Computed values

cristobalite-type germanium dioxide (P4₁2₁2), uniaxial ε_[110] = +1%, ε⊥ = 0 | PBE0@PBE | calculated smallest direct gap: 6.071 eV; vs experiment: unstrained GeO2 (rutile, P42/mnm): band gap = 4.68 eV (10 K, optical absorption)
Ir₆ReV (P-6m2) | PBE | density of states within about 0.2 eV of the Fermi level: 0.677 states/eV per atom
N₂NbTi (P4/mmm), +1.5% (001) biaxial strain | PBE | volume: 10.5 Å³/atom
AlAs₂GaIn₂P₂ (Fmm2) | PBEsol | lattice constant a: 8.114 Å | lattice constant b: 8.165 Å | lattice constant c: 11.58 Å | density: 4.661 g/cm³ | mean distance to the nearest neighbour: 2.449 Å
W5Nb (Cmmm) | PBE (remark: without LO-TO splitting) | top optical phonon: 224 cm-1
AlGaNP (Pm) | MACE-MPA-0 (machine-learned potential) | shear modulus (Hill average): 52.85 GPa | Young's modulus (Hill average): 135.2 GPa | Poisson's ratio (Hill average): 0.279 | Vickers hardness (empirical estimate): 7.980 GPa | longitudinal speed of sound in a polycrystal: 6.683 km/s | transverse speed of sound in a polycrystal: 3.702 km/s
Cu6Hg3As4S12 (R3), +1% uniaxial strain along [0001] | PBE (remark: doubtful: the gap is so narrow that the bands may be inverted) | mean electron mass: 0.08 m_e
GeN₂OSi (Cm), -1.5% (001) biaxial strain | CHGNet 0.3.0 (machine-learned potential) | energy relative to the unstrained cell: 3.481 meV/atom | mean in-plane stress, positive in tension: -2.729 GPa